Calculated properties

- Hf₂AuAl [I4/mmm]: DFT-r2SCAN density 12.95 g/cm3, mean nearest-neighbor separation 2.964 Å, unit cell dimension a 4.242 Å, unit-cell parameter c 8.280 Å, ⟨d⟩ from the Hf site to its 12 NNs 2.976 Å
- B₆NAs₅ [Pmm2]: GFN1-xTB (tight binding) volume per atom 11.8 Å³/atom
- CuPtO₃ [Cmmm]: DFT-r2SCAN average DOS within approximately ±0.2 eV of the Fermi level 0.512 states/eV per atom
- HfTiSSe₂Te [Pm]: SCAN+rVV10 (remark: doubtful: the cell's symmetry or starting geometry may have kept it from a lower structure) average DOS within approximately ±0.2 eV of the Fermi level 0.176 states/eV per atom
- Nb₂N (diniobium nitride) [I4₁/amd]: DFT-HSE06 (remark: doubtful: it includes the strain energy of another functional's geometry) formation energy from the elements -0.94 eV per atom; vs measured: Nb2N (phase not stated): formation enthalpy = -248.6 kJ/mol, or -0.8589 eV/atom (298 K)
- Na2BePbP2 [P3m1]: DFT-HSE06 formation energy from the elements -0.34 eV per atom
- CO₂ (carbon dioxide) [P4₂/mnm]: rVV10 relative energy vs. the Pnma polymorph -4.26 meV/atom
- SrBi2TiO6 [R3], at 3 GPa: DFT-PBEsol volume per atom 14.2 Å³/atom
- Nb₄O₅ [P4₂/nmc], (110)-plane biaxial strain: -0.8%: DFT-PBEsol volume per atom 11.5 Å³/atom; vs measured: unstrained Nb4O5 (P42/nmc): volume = 11.83 Å³/atom (diffraction)
- SrZrPI [R3m]: MS0 (remark: doubtful: the average over energy may be far from the value at the Fermi level itself, and can even change the other way) average DOS within approximately ±0.2 eV of the Fermi level 0.346 states/eV per atom
- MgAu₂SiTe₄ [I4̄2m]: PBE0 calculated energy band gap 1.29 eV
- RuFe₃Cd₄ [P4/mmm]: DFT-HSE06 (remark: doubtful: the cell isn't fully relaxed) average DOS within approximately ±0.2 eV of the Fermi level 0.327 states/eV per atom, electron spin polarization in an energy window around E_F -21.51 %, maximum spin magnetic moment on a single atom 3.366 μB
- CdAlH5 [Immm]: PET-MAD-S 1.6 (machine-learned potential) compression modulus 58 GPa
- Ta3Ru4Cu [Pmmm]: PBEsol+DMFT largest long-lived d-shell local moment in the paramagnetic state 0.076 μB, max. instantaneous d moment 1.494 μB, QP mass enhancement 1.087
- SrPd₂Si₂ [P4/nmm], +1.12% [001]/[110] shear strain: DFT-r2SCAN mean nearest-neighbor separation 2.630 Å, minimum first-shell distance around Sr 3.265 Å, longest Sr bond length in the first coordination shell 3.791 Å
- KCaTa₂O₆ [Fm3̄m]: MACE-MPA-0 (machine-learned potential) VRH shear modulus G 88.14 GPa, Hill-averaged Young's modulus 227.6 GPa, second-order elastic constant C11 368.2 GPa, second-order elastic constant C12 88.32 GPa, second-order elastic constant C44 64.10 GPa, Hill-averaged Poisson ratio 0.291